Computed values

[DFT (r2SCAN)] MoNbCN in P2_1/m: mean atomic volume = 10.9 Å³ per atom
[hybrid DFT (HSE06)] Sc-Rh-Au compound ScRhAu2 in P4/mmm, uniaxially strained by +1.5% along [110]: mean atomic volume = 16.6 Å³ per atom
[PET-MAD-S 1.6 (machine-learned potential)] cubic CaTiO3 in Pm-3m: mean atomic volume = 11.4 Å³ per atom [measured: CaTiO3 (Pnma): volume 11.17 Å³/atom (298 K, diffraction)]
[DFT (PBEsol)] magnesium yttrium indium oxide (MgY2InO) in P4/mmm: mean atomic volume = 21.4 Å³ per atom
[DFT (r2SCAN)] strontium calcium oxide (Sr2CaO3) in P-3m1, biaxial ε∥ = -1%, (0001) plane: mean atomic volume = 15.9 Å³ per atom
[DFT (PBEsol)] calcium gallium nitride (CaGaN) in P4/mmm: mean atomic volume = 16.1 Å³ per atom [measured: CaGaN (P4/nmm): volume 16.05 Å³/atom (diffraction)]
[mBEEF] Ir-Rh-Al compound IrRh2Al4 in Cmmm: mean atomic volume = 14.5 Å³ per atom
[PET-OMat-S (machine-learned potential)] Ag-Ni-Zn compound AgNiZn2 in P4/mmm: mean atomic volume = 14.0 Å³ per atom